MACE-MPA-0 (machine-learned potential) gives AgPd₇Al in Imm2, no. 44 a bulk modulus of 141 GPa.

Measurements on TeI (C2/m) find a band gap of 0.78 eV (β, single crystal, thermal gap from conductivity, electrical conductivity vs temperature). vdW-DF3-opt1 gives beta-tellurium(I) iodide a calculated band gap of 0.66 eV.

PBEsol+DMFT predicts that P_As (next to 6 Fe and 3 Mn) in MnFeAs in P6̄2m, no. 189 (1 out of 9) has a largest lasting moment of a d shell in the paramagnet of 3.003 μB and a largest instantaneous moment of a d shell of 3.267 μB.

Measurements on Sn3O4 (P21/c) find a band gap of 2.46 eV (powder, nanostructure, UV-vis diffuse reflectance). DSH predicts that Pt_Sn (6-fold site) in tritin tetraoxide (Sn₃O₄) in P2₁/c, no. 14 (1 out of 12) has a calculated widest gap near the Fermi level of 2.412 eV and a calculated gap between filled and empty levels of 2.412 eV.

PET-MAD-S 1.6 (machine-learned potential) predicts that As_Se (site 3 of 3) in NbMo₃S₂Se₆ in P6̄m2, no. 187 (1 out of 18) (remark: doubtful: it includes the strain energy of another functional's geometry) has a substitution energy of 1.09 eV.

PBEsol+DMFT gives Pd₃In in P6₃/mmc, no. 194 a largest lasting moment of a d shell in the paramagnet of 0.019 μB, a largest instantaneous moment of a d shell of 0.669 μB and a mass enhancement of the quasiparticles of 1.038.

DFT-HSE06 predicts that P substituting for O (site 3 of 4) in La3AlO6 in Cmc21 (1 in 24) has a substitution energy of 6.54 eV.

DFT-r2SCAN predicts that Al_Ga in TiCoPtGa in R3m, no. 160 (1 out of 8) has a substitution energy of -0.64 eV.

DFT-r2SCAN predicts that the (010) face of Mg₂CdS₂Se in Cmc2₁, no. 36 (7.1 Å thin film) has a surface energy of 0.51 J/m².

DFT-r2SCAN gives the (001) face of Ca₃Pt₄Ga₂ in C2/m, no. 12 (16.9 Å thin film) a surface energy of 1.03 J/m².

DFT-r2SCAN gives the (110) face of Ni₃CuAl₂ in P4/mmm, no. 123 (8.2 Å thin film) a surface energy of 1.78 J/m².

PBEsol+D3(BJ) predicts that the (001) surface of AuSn3Sb in P21/c (5.9 Å film) (remark: doubtful: it includes the strain energy of another functional's geometry) has a surface energy of 0.72 J/m².

vdW-DF2 predicts that Nb₂AgF₁₂ in P1̄, no. 2 (remark: doubtful: it includes the strain energy of another functional's geometry) has a formation energy of -2.92 eV per atom.

DFT (LDA) gives the (010) face of Mg₂HgSe₃ in Cc, no. 9 (19.1 Å thin film) (remark: doubtful: it includes the strain energy of another functional's geometry) a surface energy of 0.43 J/m².

DFT-r2SCAN predicts that Si_O in rock-salt baria in Fm3̄m, no. 225 (x_Si = 3.7%) has a lattice constant a of 5.593 Å, a mean distance from the doped site to its 6 nearest neighbours of 3.058 Å and a change in volume per atom of 2.659 %.

PET-OMat-S (machine-learned potential) predicts that a neutral Cu vacancy in V6RhCu in Pm-3 (32-atom cell, from the pure elements) has a formation energy of 2.41 eV.

HSE03 predicts that Pd2Se3S in P-3m1 has a calculated band gap of 0.00 eV.

HSEsol predicts that a two-dimensional (2D) nanosheet of HfSn₄S₉Se in Cm, no. 8 (1-layer) has an ionization energy of 6.84 eV.

DFT-r2SCAN predicts that ordered Sc₂Si₁.₅Ge₀.₅O₇ in R3̄m, no. 166 has a hole mass (harmonic mean over directions) of 1.496 m_e, a median energy of the optical transitions of 9.469 eV and an energy of mixing from Sc2Si2O7 and Sc2Ge2O7 in the Fd-3m structure of 1.631 meV/atom.

PET-OMat-S (machine-learned potential) gives HfAu₅ in Cmmm, no. 65 a volume of 18.4 Å³ per atom.

DFT-r2SCAN gives Sr4BiSbO in Cmcm a hole mass (harmonic mean over directions) of 0.278 m_e and an energy of mixing from Sr4Bi2O and Sr4Sb2O in the I4/mmm structure of 0.462 meV/atom.

DFT (LDA) predicts that RbCuH₂ in Fd3̄m, no. 227 has a hole mass (harmonic mean over directions) of 0.693 m_e, a shear modulus (Hill average) of 29.89 GPa, a Young's modulus (Hill average) of 74.35 GPa, a highest zone-centre vibration of the computed cell of 1838 cm⁻¹, a Poisson's ratio (Hill average) of 0.244 and a longitudinal speed of sound in a polycrystal of 4.352 km/s.

HISS predicts that the (110) face of chalcopyrite MgSnSb₂ (4.6 Å thin film) has a calculated smallest direct gap of 1.537 eV.

rVV10 predicts that a two-dimensional (2D) nanosheet of Hf₃TaS₂Se₆ in P2/m, no. 10 (1-layer) has a calculated band gap of 0.00 eV.

r2SCAN+rVV10 predicts that Cu_Ru in YRu₄P₂ in P4₂/mnm, no. 136 (1 out of 16) has a substitution energy of 0.53 eV.

rSCAN gives CsRbH2Br2Cl2 in C2 (remark: doubtful: it includes the strain energy of another functional's geometry) an energy of mixing from CsRbH2Cl4 and CsRbH2Br4 in the I422 structure of -2.047 meV/atom.

HISS gives Pt_Ag in rock-salt silver monochloride (1 out of 16) a calculated gap between filled and empty levels of 1.537 eV, a net spin moment of the cell of 1 μB and a largest spin moment on one atom of 0.756 μB.

EV93 gives La₂AsSe in Pmmn, no. 59 a density of states within about 0.4 eV of the Fermi level of 0.446 states/eV per atom.

GAM predicts that the (112̄0) face of FeCo₄Ni₃ in R3m, no. 160 (6.1 Å thin film) has a magnetic moment of 1.53 μB per atom.

DFT-r2SCAN predicts that a neutral Se vacancy in CuIn2S2Se2 in C2 (35-atom cell) has a mean outward shift of the defect site's first shell of neighbours of 0.677 Å and a largest shift of a host atom of 0.760 Å.

rev-vdW-DF2 predicts that ordered Ge₂.₇₅Si₀.₂₅C in Pm, no. 6 has a calculated gap between filled and empty levels of 0.000 eV.

DFT (LDA) gives v_Sc[0] (site 2 of 4) in Y₂Sc₄InN₇ in Imm2, no. 44 (28-site supercell) (remark: doubtful) a net spin moment of the cell of 0.281 μB and a largest spin moment on one atom of 0.128 μB.